Computed values

Task: estimate the revPBE result for B3 magnesium monoxide(110) surface (21.2 Å film).
Answer: ionization potential 5.3 eV
As measured, MgO (Fm-3m) has an ionisation energy of 6.7 eV (MIES).

Task: estimate the LDA result for a two-dimensional (2D) nanosheet of orthorhombic germanium(II) sulfide (Pnma) (3 layers).
Answer: calculated direct gap Eg,dir 1.268 eV
When bulk GeS (Pnma) is measured, the smallest direct gap is 1.7 eV (single crystal, 20 K, photoreflectance).